Simulation summary

1. wurtzite-derived BeSiN2: HISS calculated band gap 7.3 eV
2. CaC6 (R-3m): DFT-PBEsol ρ(300 K) 19 μΩ·cm [experiment: resistivity = 46 μΩ cm (in the basal plane, 300 K, dc four-probe)]
3. Ba2ZrTiN4 (I-4), on the lattice of Ba2HfZrN4: DFT (r2SCAN) total (electronic + ionic) dielectric constant 24
4. CoIr3Sb4Te4 (R3): DFT-PBEsol calculated band gap 0.5 eV
5. Ti3MoIr2 (Cmmm), +1% biaxial strain in the (001) plane, other dimensions held: hybrid DFT (HSE06) lowest optical-branch frequency at the BZ center (negative for an imaginary mode) 114.1 cm-1
6. Mo2CrS2Se4 (P3m1): rSCAN (remark: not the ground state; doubtful: it includes the strain energy of another functional's geometry) E_f -0.7 eV per atom
7. CsInCl2 (R-3m): M06-SX calculated direct band gap 4.068 eV
8. HfZrV10 (C2/m), +1.6% biaxial strain in the (001) plane, other dimensions held: DFT (r2SCAN) mean nearest-neighbor separation 2.532 angstrom, minimum first-shell coordination distance d_min of Zr 2.768 angstrom, longest Zr bond length in the first coordination shell 3.150 angstrom
9. Ag2CdSiSe4 (I-42m), -0.5% uniaxial strain along [001]: DFT-PBEsol (remark: without LO-TO splitting) highest optical phonon frequency at Γ 398 cm-1
10. Ga7P6Sb (R3m): HISS CBM effective mass 0.31 mₑ
11. TiAg5 (P4/mmm), on the lattice of HfAg5: hybrid DFT (HSE06) (remark: without LO-TO splitting) highest optical phonon frequency at Γ 189 cm-1
12. BaSrAuO2I (C2/m): DFT-PBEsol E_f -2.0 eV per atom
13. BiF3 (Cmcm): r²SCAN+D3(BJ) lowest optical-branch frequency at the BZ center (negative for an imaginary mode) 33.84 cm-1
14. Mn4Fe2SiGe5 (Immm): PBEsol+DMFT largest local d moment surviving at long times in the paramagnet 1.846 μ_B, highest instantaneous on-site magnetic moment of the d electrons 2.537 μ_B
15. Zr2Ir3Cd2 (R-3m), -2.4% uniaxial strain along [1-100]: DFT-PBEsol DOS within ~0.2 eV of E_F 0.499 states/eV per atom, E_strain 5.743 meV atom⁻¹, uniaxial tensile stress (negative in compression) -4.200 GPa
16. LaScAsTe (R3m): OFR2 E_f -1.6 eV per atom